Compound  Symmetry  Functional  Computed energy gap [eV]  observed
RuV20Si4C7  Cmm2, orthorhombic  r2SCAN  0.00  -
NbKS2  P63/mmc, hexagonal  r²SCANh  1.40  -
Sn23Rh36Zr  R3, rhombohedral  r2SCAN  0.00  -
In5P3Te3  Cm  HSE06  0.35  -
Cu8In4Al4SbTe15  P1  HSEsol  0.00  -
Cu8Mg4Ge4Te15S  Cm  HSEsol  1.02  -
high-BaSi2O5  -  HSE06  6.57  -
cubic spinel Ga2ZnO4  -  DD-r²SCANH with spin-orbit coupling  5.62  -
ZrZn16Si7O32  I-4, tetragonal  r²SCANh  4.32  -
Bi2Sr  P21/m, monoclinic  r²SCAN+rVV10  0.00  -
Mg2SiSe4  I-4  HSE06  3.18  -
Al4GeC4  P63mc  HSE06  1.61  -
V3IrO9  C2/c, monoclinic  r2SCAN  0.75  -
AgCd2GaS4  Pmn21  DD-r²SCANH with spin-orbit coupling  2.71  optical gap 2.15 eV (orthorhombic, 300 K)
Al2GaN3  Cm, monoclinic  DD-RSH-CAM with spin-orbit coupling  5.41  Al2GaN3 (alloy, P63mc): band gap 4.87 eV (film, optical transmittance and reflectance)
Bi3Li3Si2O10  Pc, monoclinic  DD-r²SCANH with spin-orbit coupling  4.97  -